Computed values

According to Boltzmann equation in r2SCAN, with Ta's mass set to 27, alumotantite (AlTaO4) (temperature: 300, mass of: Ta, mass: 27.0) has a directionally averaged κL at 300 K from the r2SCAN phonon BTE with one element's mass altered of 16.24 W/(m·K), a largest eigenvalue of κ_lat (r2SCAN, phonon BTE, T = 300 K, one element's mass altered) of 19.28 W/(m·K), a lattice thermal conductivity along the least conductive direction at 300 K (BTE, r2SCAN, one element's atomic mass modified) of 12.77 W/(m·K), a κL,max/κL,min at 300 K (r²SCAN, BTE, mass of one element modified) of 1.51, a mean phonon thermal conductivity of the isotopically pure crystal at 300 K from the Boltzmann transport equation in r2SCAN, with the mass of one element altered of 16.33 W/(m·K) and a mean relative phonon linewidth at 300 K (BTE, r2SCAN, one element's mass changed) of 1.01 %.
At the r2SCAN meta-GGA level, triclinic ZnGa3ON3 [P1] shows a bulk modulus K of 180 GPa.
At the r2SCAN meta-GGA level, orthorhombic Nb5GaC2 [Immm] shows a volume of 14.5 Å3/atom.
At the r2SCAN meta-GGA level, orthorhombic PbIn2O5 [Pnma] shows a ρ of 8.14 g/cm3, an energy relative to competing phases of 118 meV atom⁻¹ and an E_coh of 4.13 eV/atom.
At the r2SCAN meta-GGA level, the (103) surface of Pb2OSe [P4/nmm] (remark: perhaps lowered by a distortion) shows a γ_surf of 0.18 J m⁻².
According to r2SCAN meta-GGA, CuAu-type NiPt has an elastic shear modulus of 100 GPa and an E-modulus of 263 GPa.
According to r2SCAN meta-GGA, the (131) surface of Cr4AlB6 [Cmmm] has an E_vac − EF of 4.84 eV.
According to r2SCAN+rVV10, Pb2B2O5 [P1] has a ρ of 7.21 g/cm3, an energy relative to competing phases of -9 meV atom⁻¹ and an E_coh of 5.72 eV/atom.
At the a calculation of effective masses (r2SCAN on HSE06's structure, without spin-orbit coupling) level, Ti3GeO8 [Immm] shows a splitting between the top two valence bands at the VBM of 0.53 eV.
At the MS2 level, η6-Cu5Sn4 [C2] shows a ρ of 8.37 g/cm3 and a DOS at the Fermi level of 0.33 per eV per atom.
At the HSE06 hybrid DFT level, ZrGe2O6 [P42/mnm] shows a smallest HSE06 direct gap between the first and second conduction bands near the band edge (up to 5 eV) of 0.08 eV.
According to r2SCAN meta-GGA, V3Fe3C [Fd-3m] has a formation energy per atom of -0.21 eV/atom.
At the r2SCAN+U+rVV10 level, delafossite SmCuO2 shows a bulk modulus K of 124 GPa.
Experiment gives Cu3AsSe4 (I-42m) a shear modulus of 25.2 GPa (298 K, ultrasound) and a Young's modulus of 70 GPa (298 K). At the r2SCAN+rVV10 level, Cu3AsSe4 [I-42m] shows an elastic shear modulus of 26 GPa and an E-modulus of 70 GPa.
According to r2SCAN meta-GGA, monoclinic Sc2HCl2 [C2/m] has a polarization contrast in reflectance at 633 nm of 14 points, an imaginary part of the interband dielectric function averaged over 800–2500 nm of 4.1, a mean absorption cross section per unit volume of a small sphere in water at wavelengths from 700 to 1350 nm of 5.0 μm² per μm³ and a mean absorption cross section per unit volume of a small sphere in water at wavelengths from 400 to 700 nm of 24.7 μm² per μm³.
At the r2SCAN+rVV10 level, BiIn3Te2 [I4/mmm] shows a κ-weighted median phonon MFP (r2SCAN, BTE, 300 K) of 9.1 nm and a Γ_4ph/Γ_total of heat-carrying phonons at 300 K (r2SCAN, BTE) of 19.4 %.
Experiment gives CaS (Fm-3m) a volume of 23.03 Å³/atom (diffraction). At the HSE06 hybrid DFT level, rock-salt CaS [Fm-3m] shows a volume of 23.1 Å3/atom.
According to r2SCAN+rVV10, a (010)-oriented orthorhombic ScTe2 surface [Immm] (remark: perhaps lowered by a distortion) has a γ_surf of 0.48 J m⁻².
At the r2SCAN, for the best-conducting or the mean polarisation level, Hf2AlC MAX phase (remark: above a zero of ε1 at 1.95 eV that is too damped to count) shows an Epl of the lowest plasmon mode (best-conducting or average polarization) of 17.76 eV.
At the r2SCAN+rVV10 level, orthorhombic Pd6SnBi2 [Pnma] shows a ρ of 12.16 g/cm3, an E_coh of 4.25 eV/atom and a DOS at the Fermi level of 0.38 per eV per atom.
At the r2SCAN meta-GGA level, tetragonal Ca3Ta2O8 [I41/a] shows a κ-weighted median phonon MFP (r2SCAN, BTE, 300 K) of 18.6 nm and a Γ_4ph/Γ_total of heat-carrying phonons at 300 K (r2SCAN, BTE) of 5.5 %.
According to HSE06, on the structure from r2SCANh, of the electrons alone, at long wavelengths, ZnMoO4 [P2/c] has an index of refraction calculated with HSE06 of 2.214 and a HSE06-calculated refractive-index anisotropy Δn of 0.202.
At the Boltzmann equation in r2SCAN level, CeOs4B4 [P42/n] (remark: without scattering by electrons or spins) shows a max-to-min anisotropy ratio of the phonon thermal conductivity at 300 K from r²SCAN BTE calculations of 1.96, a lattice contribution to the thermal conductivity along the least conducting axis at 300 K, calculated by solving the BTE with the r²SCAN functional of 12.12 W/(m·K) and an average lattice thermal conductivity at 300 K (r2SCAN) of 16.01 W/(m·K).
At the an optimally tuned hybrid (PBE-based, with a spin-orbit correction) level, rhombohedral Ga3VO7 [R3m] shows a computed lowest direct band gap minus fundamental band gap from the optimally tuned hybrid of 0.02 eV.